| compound | symmetry | case | theory | remark | result | observed |
|---|---|---|---|---|---|---|
| calcium yttrium scandium selenide (Ca$_{4}$YScSe$_{6}$) | #12 | - | r²SCAN | - | volume per atom 24.4 A^3/atom | - |
| 4H-Ag | P63/mmc | -2.4% uniaxial strain along [11-20] | TM | - | volume per atom 16.7 A^3/atom | unstrained Ag (P63/mmc): volume 18.04 Å³/atom (diffraction) |
| GeBiTe2Se | C2 | +1% biaxial strain in the (001) plane | r2SCAN+D3(BJ) | - | cell length a 7.282 angstrom; lattice parameter b 12.51 angstrom; c lattice constant 7.178 angstrom; mass per unit volume 6.256 g/cm³; average nearest-neighbor distance ⟨d$_{NN}$⟩ 2.592 angstrom; smallest first-neighbour distance of germanium 2.384 angstrom | - |
| Ba-Sr-Zn compound Ba$_{2}$SrZn | #35 | - | GGA-PBEsol | doubtful: it relaxed to a cell whose proportions differ from the given one's by over 8% | volume per atom 42.4 A^3/atom | - |
| V6In2N | Fm-3m | - | GGA-PBEsol | - | volume per atom 13.5 A^3/atom | - |
| zinc zirconium oxide (Zn$_{2}$ZrO$_{4}$) | #227 | - | r2SCAN+rVV10 | - | volume per atom 11.6 A^3/atom | - |
| cadmium gallium selenide (CdGa$_{2}$Se$_{4}$) | #111 | cell parameters taken from CdGa$_{2}$S$_{4}$ | GGA-PBEsol | - | min. optical phonon freq. at Γ (imag. as negative) 47.11 cm-1; mean high-frequency relative permittivity 8.400; static refractive index n(0) averaged over directions 2.898; signed birefringence (n$_{ε}$ − n$_{ω}$) -0.031 | unstrained CdGa2Se4 (I-4): electronic permittivity 6.7 (in the basal plane) |
| Ta-Ni compound TaNi$_{5}$ | #65 | cell parameters taken from VNi$_{5}$ | r²SCAN | without LO-TO splitting | highest phonon wavenumber at q = 0 (without LO–TO splitting) 318 cm-1 | - |
| TaNbSi$_{2}$C$_{4}$ | #156 | - | HSE | - | min. optical phonon freq. at Γ (imag. as negative) 71.74 cm-1 | - |
| Ba-Pt-Al compound BaPt$_{2}$Al$_{2}$ | #139 | - | SevenNet-0 (machine-learned potential) | - | E$_{f}$ -0.96 eV per atom | - |
| Na$_{2}$SnGeTe$_{4}$ | #42 | - | EV93 | - | calculated VBM–CBM gap 0.56 eV | - |
| Y-Sc-Zn compound Y$_{2}$ScZn | #99 | - | HSE | - | min. optical phonon freq. at Γ (imag. as negative) 97.88 cm-1 | - |
| molybdenum gallium carbide (Mo$_{2}$GaC) | #187 | - | GGA-PBEsol | without LO-TO splitting | highest phonon wavenumber at q = 0 (without LO–TO splitting) 671 cm-1 | - |
| titanium oxide (TiO$_{2}$) | #33 | +2% strain along [010], no Poisson relaxation | HSE | - | calculated VBM–CBM gap 4.85 eV | unstrained TiO2 (phase not stated): band gap 3.2 eV (pure) |
| Hf$_{2}$ZrVZn$_{2}$Ga$_{2}$ | #21 | - | SOGGA | - | E$_{f}$ -0.29 eV per atom | - |
| BSi$_{2}$P | #122 | at a pressure of 8 GPa | PET-OMAD-S (machine-learned potential) | - | volume per atom 14.2 A^3/atom | - |
| barium strontium calcium sulfide (Ba$_{2}$SrCaS$_{4}$) | #10 | - | DD-r2SCANH | - | calculated VBM–CBM gap 3.87 eV | - |
| Nb-Ta-W compound NbTa$_{2}$W$_{3}$ | #38 | - | TM | - | average DOS within approximately ±0.2 eV of the Fermi level 0.733 states/eV per atom | - |
| PbGeTe$_{4}$ | #97 | - | AM05 | doubtful: the cell and its end members may not have kept one structure | energy relative to the composition-weighted average of PbTe$_{2}$ and GeTe$_{2}$ in their I4/mcm forms 31.73 meV atom⁻¹ | - |
| TlGaO$_{2}$Cl$_{2}$ | #15 | - | DFT-LDA | - | volume per atom 17.8 A^3/atom | - |
| beryllium zinc tin arsenide (BeZnSn$_{2}$As$_{4}$) | #82 | - | HSE | - | conduction-band effective mass 0.08 mₑ | - |
| gold gallium selenide (AuGaSe$_{2}$) | #84 | +1% isotropic strain within the (110) plane | r²SCAN | - | calculated VBM–CBM gap 2.48 eV | - |
| ScPd2Zn3 | P4mm | - | r²SCAN | - | mass per unit volume 8.178 g/cm³; average nearest-neighbor distance ⟨d$_{NN}$⟩ 2.679 angstrom; cell length a 3.255 angstrom; c lattice constant 8.699 angstrom; average distance from the Sc site to its 14 nearest neighbors 2.972 angstrom | - |
| barium hafnium oxide (Ba$_{2}$HfO$_{4}$) | #55 | - | HSE | - | mass per unit volume 7.312 g/cm³; average nearest-neighbor distance ⟨d$_{NN}$⟩ 2.255 angstrom; cell length a 6.404 angstrom; lattice parameter b 10.72 angstrom; c lattice constant 3.423 angstrom; average distance from the Hf site to its 6 nearest neighbors 2.145 angstrom | - |